| Formula | Symmetry | System | Theory | Remark | Result | measured |
|---|---|---|---|---|---|---|
| KLaHf2S6 | P4/mmm | - | HSE06 | - | calculated E_gap 1.11 eV | - |
| LaAgSTe | P21/c | +1.6% biaxial (010) strain at constant perpendicular cell length | PBE | - | strain energy per atom 4.560 meV/atom; average in-plane stress (σxx + σyy)/2 (tensile > 0) 1.767 GPa | - |
| MnRh2O4 | Fd-3m | (001)-plane biaxial strain: +2.4% | PBEsol | - | volume 11.3 A^3/atom | - |
| Ti3Mo3Al2C4 | P-3m1 | - | LAK | doubtful: it includes the strain energy of another functional's geometry | E_f -0.54 eV per atom | - |
| KInTe2 | I4/mcm | - | PET-OMat-S (machine-learned potential) | - | volume 36.5 A^3/atom | volume = 33.78 Å³/atom (296 K, diffraction) |
| Ag4InBi | P-6m2 | - | SCAN | doubtful: it includes the strain energy of another functional's geometry | E_f 0.13 eV per atom | - |
| Al3BN4 | Pm | pressure: 2 GPa | HSE06@PBE | - | calculated E_gap 5.60 eV | - |
| Ga3AlB2N6 | Cm | at 2.5 GPa | r2SCAN | - | calculated E_gap 3.27 eV | - |
| ordered W0.5Mo0.5S1.25Se0.75 | Pm | +2.4% uniaxial deformation along [100] | PET-OMat-S+D3(BJ) (machine-learned potential) | - | strain energy per atom 5.967 meV/atom; longitudinal stress in uniaxial tension (+) or compression (−) 4.274 GPa | - |
| Ba2AgAuSb2 | P-6m2 | - | MACE-MPA-0 (machine-learned potential) | without LO-TO splitting | ω_max(Γ) 135 cm⁻¹ | - |
| In2S3 | Imm2 | - | LDA | - | mass per unit volume 4.431 g cm⁻³; mean distance to the closest neighbouring atom 2.422 angstrom; lattice parameter a 3.886 angstrom; unit-cell parameter b 11.70 angstrom; lattice constant c 5.370 angstrom; shortest interatomic distance involving In 2.382 angstrom | In2S3 (β, I41/amd): density = 4.63 g/cm³ (300 K) |
| TiSe2 | - | 2D sheet | rVV10 | doubtful | work function φ 5.39 eV | - |
| PtPdSe2S2 | - | 2D sheet, uniaxially strained by +0.5% along a shortest lattice vector | r2SCAN | doubtful | VBM depth below vacuum 5.92 eV | - |
| vacancy-ordered double perovskite Rb2TeCl6 | Fm-3m | - | PBE | - | lattice parameter a 10.54 angstrom; mass per unit volume 2.897 g cm⁻³; mean distance to the closest neighbouring atom 2.823 angstrom; shortest Te–neighbor distance in the first coordination shell 2.565 angstrom; longest Te–neighbour distance in the first coordination sphere 2.565 angstrom | a = 10.25 Å (K2PtCl6 type (J1_1)), density = 3.146 g/cm³ |
| La4Ni3O10 | I4/mmm | (001)-plane biaxial strain: +1.6% | PBEsol | doubtful | spin polarisation in the vicinity of the Fermi level -14.96 %; maximum local spin moment 0.319 Bohr magnetons | - |
| Ge5Si | Imm2 | (001)-plane biaxial strain: +0.75% | GFN1-xTB (tight binding) | - | volume 24.1 A^3/atom | - |